1. Cd3InAlO6 (R3m), neutral O vacancy (site 6 of 6), 33-atom cell: r²SCAN0 theoretical largest energy gap near the Fermi level 2.025 eV, theoretical E_gap (HOMO-LUMO) 2.025 eV
2. FeRh5Ga4 (110) surface (P4/mmm), 6.3 Å film: r²SCAN+rVV10 magnetic moment 0.4 μB per atom
3. In2GaP2As (010) surface (Cm), 8.2 Å film: r²SCAN theoretical smallest direct gap 1.618 eV
4. cadmium sulfide (CdS) (Cm): HSE06 theoretical bandgap energy 2.2 eV; vs lab value: CdS (phase not stated): band gap 2.4 eV (direct, bulk)
5. CsI4 (P2_1/c): r²SCAN lattice parameter a 10.40 Å, cell parameter along the b axis 9.044 Å, lattice parameter c 11.43 Å, crystal density 4.337 g/cm^3, average nearest-neighbor distance 3.093 Å, angle β between the conventional lattice vectors a and c 114.1 °; vs lab value: a = 10.285, b = 8.981, c = 11.21 Å (single crystal, 296 K, single-crystal X-ray diffraction, on the paper's own axes)
6. ScSb3Se4Te2 (Cm), two-dimensional crystal, 2 layers: HSE06 theoretical bandgap energy 0.4 eV
7. Nb2TiVO8 (010) surface (Cmmm), 10.0 Å film: r²SCAN+D3(BJ)-ATM (remark: doubtful: the cells may differ in a second way, such as a distortion that only some of them made, so their differences needn't come from the stated change) WF 4.8 eV
8. Mg6In2N (111) surface (Fm-3m), 10.2 Å film: HSE06 (remark: doubtful: it includes the strain energy of another functional's geometry) specific surface energy 0.6 J/m^2